{"formula": "scandium iodide", "sg": "R3̄", "case": "-3% (0001) biaxial strain", "xc": "rVV10", "average volume per atom [A^3/atom]": 36.2}
{"formula": "rubidium bismuth selenide RbBiSe₂", "sg": "R3̄m", "xc": "GGA-PBEsol", "calculated electronic band gap [eV]": 1.04}
{"formula": "LaH₂Br", "sg": "R3̄m", "case": "external pressure of 3 GPa", "xc": "r2SCAN+D3(BJ)", "remark": "without LO-TO splitting", "maximum zone-center phonon frequency (no LO-TO splitting) [cm-1]": 1153}
{"formula": "calcium molybdenum sulfide CaMoS₄", "sg": "I4₁/a", "xc": "LDA", "remark": "without LO-TO splitting", "maximum zone-center phonon frequency (no LO-TO splitting) [cm-1]": 487}
{"formula": "Y2ZnAl3", "sg": "P63/mmc", "xc": "PET-OMAD-S (machine-learned potential)", "frequency of the lowest Γ-point optical mode (negative values denote imaginary frequencies) [cm-1]": 93.45}
{"formula": "ZrGeO4", "sg": "Cmmm", "case": "+0.75% biaxial strain in the (001) plane", "measured": "unstrained ZrGeO4 (I41/a): volume 10.41 Å³/atom (diffraction)", "xc": "r²SCAN", "average volume per atom [A^3/atom]": 11.3}
{"formula": "brownmillerite In₂Sr₂O₅", "sg": "Ima2", "case": "-0.8% [100] uniaxial strain", "measured": "unstrained In2Sr2O5 (Ima2): volume 15.46 Å³/atom (diffraction)", "xc": "GGA-PBEsol", "average volume per atom [A^3/atom]": 15.4}
{"formula": "hafnium iron nickel silicide HfFeNiSi₂", "sg": "I4̄m2", "case": "-1.6% [001] uniaxial strain", "xc": "r²SCAN", "average volume per atom [A^3/atom]": 13.2}
{"formula": "copper zinc bromide Cu₂ZnBr₄", "sg": "I4̄2m", "xc": "MACE-MPA-0+D3(BJ) (machine-learned potential)", "average volume per atom [A^3/atom]": 24.7}
{"formula": "LiSeSbS", "sg": "Pm", "xc": "GGA-PBEsol", "heat of formation [eV atom⁻¹]": -0.66}
{"formula": "Ga₄P₂AsSb", "sg": "P3m1", "case": "-1% [11̄00] uniaxial strain", "xc": "CAM-B3LYP", "E_strained − E_unstrained [meV per atom]": 0.990, "applied uniaxial stress (σ > 0 for tension) [GPa]": -1.401}
{"formula": "scandium hafnium nitride Sc₂HfN", "sg": "Immm", "case": "-1.2% (001) biaxial strain", "xc": "GGA-PBEsol", "average volume per atom [A^3/atom]": 17.2}
{"formula": "iron rhodium cobalt silicide FeRhCoSi", "sg": "F4̄3m", "case": "+1% [001] uniaxial strain", "xc": "SCAN+rVV10", "total magnetic moment per atom [μB per atom]": 1.38}
{"formula": "Mg-La-Cd compound Mg₄LaCd", "sg": "P4/mmm", "xc": "GGA-PBEsol", "remark": "without LO-TO splitting", "maximum zone-center phonon frequency (no LO-TO splitting) [cm-1]": 230}
{"formula": "Zn₃Cd₂Se₃Te₂", "sg": "R3m", "case": "+1% biaxial strain parallel to (112̄0), zero out-of-plane strain", "xc": "HISS+SOC", "calculated electronic band gap [eV]": 0.89}
{"formula": "Zn₂MgSeTe₂", "sg": "P3m1", "xc": "MS-PBEl", "directionally averaged hole effective mass (harmonic mean) [m0]": 0.283}
{"formula": "In2Ga2AlP5", "sg": "Imm2", "xc": "r2SCAN+D3(BJ)-ATM", "directionally averaged hole effective mass (harmonic mean) [m0]": 0.256}
{"formula": "Al₂NP", "sg": "Pmn2₁", "xc": "r²SCAN", "average volume per atom [A^3/atom]": 14.7}
{"formula": "SrLaCu4Si4", "sg": "Cmmm", "xc": "GGA-PBEsol", "crystal density [g/cm^3]": 5.888, "mean NN distance [Å]": 2.557, "a-axis lattice constant [Å]": 5.815, "b lattice parameter [Å]": 9.861, "c-axis length [Å]": 5.833, "Sr–neighbour distance averaged over the 16 closest atoms [Å]": 3.185}
{"formula": "V-Ir compound VIr", "sg": "P4/mmm", "case": "in the unit cell of VNi", "xc": "GGA-PBEsol", "remark": "without LO-TO splitting", "maximum zone-center phonon frequency (no LO-TO splitting) [cm-1]": 359}
{"formula": "Nb4Rh4Ga2BiSb", "sg": "I-4", "case": "on the lattice of Nb4Co4Ga2BiSb", "xc": "HSEsol", "frequency of the lowest Γ-point optical mode (negative values denote imaginary frequencies) [cm-1]": 119.9}
{"formula": "potassium rhodium telluride KRhTe₂", "sg": "R3̄m", "xc": "PET-MAD-S 1.6 (machine-learned potential)", "heat of formation [eV atom⁻¹]": -0.74}
{"formula": "Y2SiGe3", "sg": "C2221", "xc": "rev-vdW-DF2", "density of states N(E) averaged over approximately E_F ± 0.4 eV [states/eV per atom]": 0.371}
{"formula": "In3TaS4", "sg": "I-43m", "xc": "HSE", "heat of formation [eV atom⁻¹]": -0.63}
{"formula": "Al2PAs", "sg": "P3m1", "case": "+3% uniaxial strain along [0001], other dimensions held", "xc": "HSE", "calculated minimum direct band gap [eV]": 2.812}
{"formula": "Ba-Pt-Li compound BaPt₂Li₄", "sg": "I4/mmm", "xc": "HSE03", "frequency of the lowest Γ-point optical mode (negative values denote imaginary frequencies) [cm-1]": 36.44}
{"formula": "TiTa2Mo3", "sg": "Cmm2", "xc": "GGA-PBEsol", "average volume per atom [A^3/atom]": 16.2}
{"formula": "zinc-blende GaN", "sg": "F-43m", "case": "+1.2% shear strain between [110] and [001]", "measured": "unstrained GaN (zincblende, F-43m): band gap 3.3 eV (low temperature)", "xc": "DD-r2SCANH", "calculated minimum direct band gap [eV]": 3.289}
{"formula": "tin(IV) iodide", "sg": "P4̄3m", "measured": "SnI4 (Pa-3): optical gap 2.6 eV (film, UV-vis absorption)", "xc": "GGA-PBEsol", "calculated electronic band gap [eV]": 1.44}
{"formula": "2H-WSe2", "sg": "P63/mmc", "case": "+3% uniaxial strain along [11-20]", "measured": "unstrained WSe2 (P63/mmc): thermal conductivity 40 W/(m K) (in the basal plane, 295 K, time-domain thermoreflectance), thermal conductivity 2.2 W/(m K) (along c, 295 K, time-domain thermoreflectance)", "xc": "rev-vdW-DF2", "frequency of the lowest Γ-point optical mode (negative values denote imaginary frequencies) [cm-1]": 21.17, "mean κ_lat (T = 300 K) [W/m-K]": 32.31, "lattice thermal conductivity perpendicular to the c axis at 300 K [W/m-K]": 47.41, "c-axis κ_lat at 300 K [W/m-K]": 2.105, "average lattice thermal conductivity of the isotopically pure crystal at 300 K [W/m-K]": 34.47}
{"formula": "AlHg₂AgSe₃S", "sg": "Cm", "xc": "PET-OMat-S+D3(BJ) (machine-learned potential)", "frequency of the lowest Γ-point optical mode (negative values denote imaginary frequencies) [cm-1]": 18.39}
{"formula": "tantalum nickel silicide TaNi₆Si₄", "sg": "P6̄m2", "xc": "HSE", "remark": "without LO-TO splitting", "maximum zone-center phonon frequency (no LO-TO splitting) [cm-1]": 454}